First-principles data

crystal & symmetry & system & functional & remark & maximum zone-center phonon frequency (no LO-TO splitting) [cm⁻¹] & experiment \\
\hline
Pd2PtCu & P4/mmm & - & PBEsol & without LO-TO splitting & 237 & - \\
EuTi2Ir2 & I4/mmm & on the lattice of CaTi2Ir2 & PET-OMat-S (machine-learned potential) & without LO-TO splitting & 294 & - \\
ScAlF6 & Fm-3m & - & r²SCAN & without LO-TO splitting & 686 & - \\
Ta2WMo & P4/mmm & - & PET-OMAD-S (machine-learned potential) & without LO-TO splitting & 228 & - \\
Ca3Zr2TiN6 & C2/m & - & r²SCAN & without LO-TO splitting & 639 & - \\
B2NP & P3m1 & at 4 GPa & r²SCAN & without LO-TO splitting & 989 & - \\
Ba3Sb2O8 & R-3m & -2.4% biaxial strain in the (0001) plane & PET-OMat-S (machine-learned potential) & without LO-TO splitting & 745 & - \\
PtPbPO6 & P312 & - & r²SCAN & without LO-TO splitting & 724 & - \\
RuCo2Ag & P3m1 & at 9 GPa & PBEsol & without LO-TO splitting & 336 & - \\
La3SnO & Pm-3m & -0.8% biaxial strain in the (001) plane & PBEsol & without LO-TO splitting & 377 & - \\
gamma-CsPbI3 & - & +1% biaxial strain in the (001) plane, other dimensions held & r²SCAN & without LO-TO splitting & 114 & - \\
Ta5Mo & Cmmm & - & HISS & without LO-TO splitting & 214 & - \\
SnS2 & R-3m & - & rVV10 & without LO-TO splitting & 330 & SnS2 (P-3m1): highest zone-centre phonon 339 cm⁻¹ (single crystal, room-temperature far-infrared reflectivity) \\
Al3BN2P2 & Cm & - & PBEsol & without LO-TO splitting & 769 & - \\
BeZn2STe2 & P63mc & +3% biaxial strain in the (11-20) plane, other dimensions held & r²SCAN & without LO-TO splitting & 542 & - \\
LiLa2CuO2S2 & P-4m2 & -0.8% biaxial strain in the (100) plane & r2SCAN+D4 & without LO-TO splitting & 493 & - \\
MnFe2Ni3 & P2/m & - & r²SCAN & doubtful: it relaxed to a cell whose proportions differ from the given one's by over 8%; without LO-TO splitting & 293 & - \\
Ga2SiS & I-42d & - & PBEsol & without LO-TO splitting & 407 & - \\
BaPdSiGe2 & I4mm & +3% biaxial strain in the (100) plane & PBEsol & without LO-TO splitting & 271 & - \\
Ca2NCl & R-3m & - & r²SCAN & without LO-TO splitting & 439 & - \\
SnPbSi2O8 & P2/m & - & PBEsol & without LO-TO splitting & 856 & - \\
Ba2LaNbO6 & I4/m & +1.6% uniaxial strain along [100] & PBEsol & without LO-TO splitting & 756 & - \\
Ba6MgZnO8 & R32 & - & SG4 & without LO-TO splitting & 638 & - \\
α-SnSe & Pnma & +1.6% uniaxial strain along [100] & r2SCAN+rVV10 & without LO-TO splitting & 192 & - \\
FeB & Cmcm & -1.2% biaxial strain in the (001) plane & r²SCAN & without LO-TO splitting & 812 & - \\
B5N3PAs & Imm2 & at 8 GPa & PBEsol & without LO-TO splitting & 1031 & - \\
VW2CN2 & Amm2 & - & PET-OMAD-S (machine-learned potential) & without LO-TO splitting & 692 & - \\
La4CuZn & P4/mmm & - & PET-OMAD-S (machine-learned potential) & doubtful: it relaxed to a cell whose proportions differ from the given one's by over 8%; without LO-TO splitting & 133 & - \\
Cs2AgYCl6 & Fm-3m & - & PBEsol & without LO-TO splitting & 296 & - \\
Ga2O3 & Pbcn & -1% biaxial strain in the (100) plane & PBEsol & without LO-TO splitting & 724 & unstrained Ga2O3 (monoclinic beta, C2/m): highest zone-centre phonon 766.7 cm⁻¹ (single crystal, 300 K, Raman scattering) \\
SrTa2O6 & C2/m & - & r²SCAN & without LO-TO splitting & 859 & - \\
SiSbH & P3m1 & - & SevenNet-0+D3(BJ) (machine-learned potential) & without LO-TO splitting & 2127 & - \\